Computed values

Crystal, Symmetry, System, Functional, Remark, Result, measured
Co4Nb3Ge4, Immm, -, N12, doubtful: it includes the strain energy of another functional's geometry, formation energy per atom -0.58 eV per atom, -
AlCr2LuO6, R3, lattice parameters set to ScCr2AlO6 values, r2SCAN+rVV10, -, maximum local spin moment 2.546 μB, -
AlCo2AgTe4, I-42m, -, r2SCAN+rVV10, not the ground state; doubtful, cell volume per atom 25.8 Å³/atom, -
Ga3AlAsBi3, Pmm2, -, LDA, -, cell volume per atom 28.3 Å³/atom, -
rhenium ditelluride (ReTe2), P63/mmc, -, r2SCAN+rVV10, -, density of states within about 0.2 eV of the Fermi energy 0.710 states/eV per atom, -
CF5NS2, P-1, -1% biaxial strain in the (100) plane, rev-vdW-DF2, -, cell volume per atom 15.0 Å³/atom, unstrained CF5NS2 (P-1): volume = 15.72 Å³/atom (diffraction)
Ni5Ge, C2/m, +1% biaxial strain in the (100) plane, r²SCAN, -, cell volume per atom 11.0 Å³/atom, -
VMoN2, Pmm2, -, HSE, -, calculated electronic band gap 0.00 eV, -